First-principles data

Mn5Ni (P-62m), Al substituting for Ni, 16.7% Al by DFT (LDA) → density of states within about 0.4 eV of the Fermi energy 1.232 states/eV per atom
orthorhombic Co6Mg3Al2Si (Immm) by DFT-r2SCAN → density of states within about 0.4 eV of the Fermi energy 0.421 states/eV per atom, isotropic shear modulus μ (Hill approximation) 114.7 GPa, E_VRH 278.4 GPa, E_mix (ref. Co2MgSi and Co2MgAl, both Fm-3m) -21.22 meV/atom, ν (Hill average) 0.213, polycrystalline longitudinal elastic wave velocity vl 7.263 km s⁻¹
orthorhombic TaRh2 (Cmcm), (001) facet, slab thickness = 3.9 Å by HISS → calculated band gap 0.00 eV
orthorhombic ordered PbSe0.5Te0.5 (Pmn2_1), (100) facet, slab thickness = 6.8 Å by HISS → calculated band gap 1.02 eV; vs experiment: bulk PbSe0.5Te0.5 (alloy, Fm-3m): band gap = 0.3 eV (300 K, optical gap)
ZrSn2Se6, P incorporated on the Se sublattice in a sheet, 1/24 substitution by DFT-PBEsol → calculated occupied-unoccupied gap 0.000 eV
Nb2CSTe (P3m1), sheet, 1 layer by r2SCAN+D3(BJ) → mean distance to the closest neighbouring atom 2.408 Å, thickness excluding van der Waals radii 5.973 Å, a-axis lattice constant 3.337 Å
Ga8Te2Se5S (P1), Cl substituting for Te (site 2 of 2), 1 in 4 by r2SCAN+D3(BJ)-ATM (remark: doubtful: it includes the strain energy of another functional's geometry) → ΔE_sub -0.03 eV
rhombohedral CsPtF6 (R-3m), (11-20) facet, slab thickness = 4.0 Å by DFT-r2SCAN → mean distance to the closest neighbouring atom 2.042 Å, vertical distance between the film's topmost and bottommost nuclei 2.635 Å, minimum distance between any two atoms 1.892 Å
orthorhombic dicalcium plumbide (Ca2Pb) (Pnma), (100) facet, slab thickness = 7.4 Å by vdW-DF2 → CBM depth below vacuum 3.16 eV
rhombohedral ordered Sc0.25In0.25Ga0.5N (R-3m), neutral Sc vacancy, 32-atom simulation cell, with respect to the elemental phases by WC (remark: doubtful: it includes the strain energy of another functional's geometry) → formation energy 8.81 eV
monoclinic SrZn3Ga9 (C2/m), Si incorporated on the Ga sublattice (site 1 of 5), doped with 5.56% silicon by DFT-HSE06 → density of states within about 0.4 eV of the Fermi energy 0.301 states/eV per atom
Cs2BaSn2Te4 (C2/m), neutral H interstitial, 27-atom cell by r2SCAN+rVV10 → calculated largest Eg near the Fermi energy 1.133 eV, calculated occupied-unoccupied gap 0.000 eV
rhombohedral ordered ZnS0.625Se0.375 (R3m), neutral Se vacancy (site 3 of 3), 48-atom simulation cell, with respect to the elemental phases by DFT-PBEsol → formation energy 3.27 eV
monoclinic Sr4Cd2Bi3Sb (Cm) by DFT-PBEsol → E_mix (ref. Sr2CdSb2 and Sr2CdBi2, both Cmc21) 0.695 meV/atom
MgZrGa2 (P4/mmm), neutral Mg-on-Ga antisite, 32-atom cell, from the pure elements by DFT-HSE06 (remark: doubtful: it includes the strain energy of another functional's geometry) → formation energy 0.74 eV
AlB2-type TiB2 (P6/mmm), Pb substituting for Ti, 25% Pb by DFT-PBEsol → density of states within about 0.4 eV of the Fermi energy 0.295 states/eV per atom
orthorhombic ordered CuIn0.5Al0.5O2 (Imm2), Zn incorporated on the In sublattice, 1/4 substitution by r2SCAN+rVV10 → total magnetic moment per cell 1 μB, highest spin moment of any atom 0.155 μB
CaV2O4 (I41/amd), Ti substituting for V, 1 in 8 by DFT-HSE06 (remark: doubtful: the cell isn't fully relaxed) → calculated largest Eg near the Fermi energy 1.913 eV, calculated occupied-unoccupied gap 1.913 eV, total magnetic moment per cell 1 μB, highest spin moment of any atom 2.354 μB; vs experiment: undoped CaV2O4 (calcium ferrite type, Pnma): optical gap = 0.07 eV (polycrystal, onset of interband conductivity, optical conductivity)
monoclinic Cd2Mn3O8 (C2/m), (110) facet, slab thickness = 15.1 Å by HISS (remark: not the ground state) → calculated band gap 3.42 eV
monoclinic FeCo3Ni2 (C2/m) by DFT-PBEsol → calculated band gap 0.00 eV
MgCu2SiS4 (Pmn21), Sb substituting for Si, 1 in 4 by DFT-HSE06 → calculated largest Eg near the Fermi energy 1.295 eV, calculated occupied-unoccupied gap 0.742 eV, total magnetic moment per cell 1 μB, highest spin moment of any atom 0.174 μB; vs experiment: undoped MgCu2SiS4 (Pmn21): band gap = 3.2 eV (powder, UV/Vis/NIR diffuse reflectance)
CrPt6Sb (P4/mmm) by PBEsol+DMFT → largest long-lived d-shell local moment in the paramagnetic state 3.955 μB, largest instantaneous d-shell magnetic moment 4.103 μB
rhombohedral IrPt (R-3m) by DFT-PBEsol → calculated band gap 0.00 eV
A15 trivanadium silicide, Pb incorporated on the Si sublattice, doped with 25% lead by HSEsol → density of states within about 0.4 eV of the Fermi energy 0.739 states/eV per atom